C18H12N4 (P-1) by rVV10 (remark: doubtful) => electron effective mass m* 1.33 mₑ
NiCO5 (P1), udud magnetic order by DFT-LDA => net magnetization 0.00 Bohr magnetons per atom
C34H44 (P-1), at 3 GPa by r²SCAN+D3(BJ) => calculated E_g 1.37 eV
vacancy-ordered double perovskite Rb2PtCl6 (Fm-3m), +1% biaxial strain in (001), no Poisson relaxation by GGA-PBEsol => softest optical mode frequency at q = 0 (negative if unstable) 39.69 cm-1, mean clamped-ion dielectric constant 3.273, long-wavelength index of refraction (isotropic average) 1.809, birefringence (n_e − n_o) 0.001 [experimental value: unstrained Rb2PtCl6 (Fm-3m): refractive index 1.817 (powder, at 589 nm, grain immersion in white light)]
Ca2HfTiO6 (I4/m), +2.4% uniaxial strain along [100], other dimensions held by HSE => calculated smallest direct gap 4.489 eV, energy relative to the unstrained structure 5.453 meV/atom, applied uniaxial stress (σ > 0 for tension) 6.462 GPa
HI (Fm-3m), at 1.5 GPa by r²SCAN+rVV10 => a 5.230 Å, density ρ 5.939 g/cm^3, avg. NN distance r_NN 2.615 Å, avg. NN distance at the I site (6 neighbors) 2.615 Å [experimental value: HI (phase not stated) at ambient pressure: density 3.58 g/cm³ (corrected to 0 K)]
AlTaN2O (P4mm), at 10 GPa by GGA-PBEsol => calculated E_g 0.52 eV
bcc La by GGA-PBEsol => near-Fermi-level density of states (DOS, window half-width ≈ 0.2 eV) 2.806 states/eV per atom, mean Fermi velocity ⟨v_F⟩ 3.171 10⁵ m/s
Zr2Ni3Si4 (P-3m1) by MACE-MPA-0 (machine-learned potential) => volume per atom 15.4 Å³/atom
Pb3SnS4 (C2/c), -1.5% [001] uniaxial strain by HSE => calculated smallest direct gap 0.358 eV, energy relative to the unstrained structure 1.255 meV/atom, applied uniaxial stress (σ > 0 for tension) -1.019 GPa
GeZrO3 (R3m) by rSCAN => volume per atom 14.2 Å³/atom
rock-salt HgSe (Fm-3m) by GGA-PBEsol => volume per atom 22.9 Å³/atom [experimental value: HgSe (F-43m): volume 28.07 Å³/atom (diffraction)]
BaCu2SnS4 (I222), external pressure of 1 GPa by GGA-PBEsol => volume per atom 22.5 Å³/atom
Ba2La2ZnW2O12 (R-3) by HSE => a 5.699 Å, length of lattice vector c 27.52 Å, density ρ 7.579 g/cm^3, avg. NN distance r_NN 2.059 Å
PbSiGe6 (I-4), -1.5% (110) biaxial strain by PET-MAD-S 1.6 (machine-learned potential) => energy relative to the unstrained structure 4.131 meV/atom, mean in-plane normal stress in the tension-positive convention -1.830 GPa
Sr2IrCoSi2 (P-4m2) by r²SCAN => volume per atom 24.0 Å³/atom
CaVCrB6 (Imm2), -0.8% biaxial strain in the (001) plane by PET-OMAD-S (machine-learned potential) => energy relative to the unstrained structure 1.478 meV/atom, mean in-plane normal stress in the tension-positive convention -3.230 GPa
Cs2RbIrO6 (Fm-3m) by MACE-MPA-0 (machine-learned potential) => polycrystalline longitudinal sound velocity 2.667 km/s, transverse sound velocity v_t of the polycrystalline aggregate 1.247 km/s, elastic-constant Debye temperature T_D 152.5 K
Ca8Rh (Fm-3m) by r²SCAN => incompressibility 19 GPa
Al7InAs8 (P-3m1) by MS-PBEl => optical reflectivity at a wavelength of 589 nm 59.32 %, 589 nm refractive index 4.259, optical extinction coefficient at a wavelength of 589 nm 3.770, 193 nm refractive index 0.932, optical extinction coefficient at a wavelength of 193 nm 2.838
PbCO3 (Pmmn), fixed BaCO3 cell by LAK (remark: doubtful) => direction-averaged hole mass m_h (harmonic mean) 2.847 mₑ
MnCo2Al3 (I4/mmm) by GGA-PBEsol => volume per atom 11.6 Å³/atom
NbTiN (P4/nmm) by GGA-PBEsol (remark: without LO-TO splitting) => maximum zone-center phonon frequency (no LO-TO splitting) 611 cm-1
Mg8Al (I4/mmm) by PET-OMat-S (machine-learned potential) => volume per atom 22.1 Å³/atom